Calculated properties

Zr<sub>4</sub>SnC<sub>2</sub>Se (P-6m2) | HSE06 | DOS near E<sub>F</sub> (about ±0.2 eV): 0.310 states/eV per atom
Ca<sub>6</sub>SiGeO<sub>2</sub> (P4/mmm) | r²SCAN | elastic stiffness coefficient c<sub>33</sub>: 142.4 GPa | elastic stiffness coefficient c<sub>44</sub>: 54.22 GPa | Hill-averaged Poisson ratio: 0.169 | polycrystalline longitudinal sound velocity: 6.862 km/s | transverse acoustic velocity v<sub>T</sub> in polycrystalline form: 4.331 km/s | elastic-constant Debye temperature T<sub>D</sub>: 515.0 K
CuSO4 (I-4) | r²SCAN | volume per atom: 12.6 A^3/atom; vs experiment: CuSO4 (Pnma): volume = 11.36 Å³/atom (diffraction)
AgCu2F4 (P-42m), at 1 GPa | PBEsol+D3(BJ) | DOS near E<sub>F</sub> (about ±0.2 eV): 0.651 states/eV per atom | spin polarization near the Fermi level: -99.23 % | maximum local spin moment: 0.408 Bohr magnetons
AuSn<sub>4</sub>InSb<sub>4</sub> (P2) | GGA-PBEsol | smallest first-neighbour distance of antimony: 2.931 angstrom | longest Sb bond length in the first coordination shell: 3.599 angstrom
CsHBr<sub>2</sub> (I4/mcm) | HSE06 | lattice parameter a: 7.820 angstrom | length of lattice vector c: 9.429 angstrom | mass density: 3.383 g/cm³ | average nearest-neighbor distance: 2.221 angstrom | smallest first-neighbour distance of cesium: 3.787 angstrom | longest Cs bond length in the first coordination shell: 3.787 angstrom
CoAgCuAl5 (P3m1) | M06-SX | theoretical electronic band gap: 0.00 eV
SrBi2S4 (Cmcm) | GGA-PBEsol | volume per atom: 25.6 A^3/atom
C4H10O (P1), at 3 GPa | DD-PBE0 | theoretical electronic band gap: 10.06 eV
B2 W<sub>0.5</sub>Mo<sub>0.5</sub> (Pm-3m), +2% biaxial strain in the (001) plane | TPSS | DOS near E<sub>F</sub> (about ±0.2 eV): 0.538 states/eV per atom | average band velocity magnitude at E<sub>F</sub>: 6.124 10⁵ m/s | ΔE vs. the undeformed cell: 21.63 meV/atom | average in-plane normal stress (+ tensile, − compressive): 10.97 GPa
Hf2TiWC4 (C2/m) | LAK (remark: doubtful: it includes the strain energy of another functional's geometry) | formation energy per atom: -0.76 eV per atom
Ti<sub>4</sub>CrCN<sub>4</sub> (I4mm) | r²SCAN | theoretical electronic band gap: 0.00 eV